Crystal	Symmetry	experimental value	Method	Formation energy [eV per atom]
orthorhombic calcium zirconate	Pnma, no. 62	formation enthalpy -1767 kJ/mol (298 K, Kubaschewski's thermochemical tables)	revPBE+D3	-3.3
η-AuSn₄	Ccce, no. 68	AuSn4 (Aea2): formation enthalpy -39.5 kJ/mol (solution calorimetry)	rev-vdW-DF2	-0.1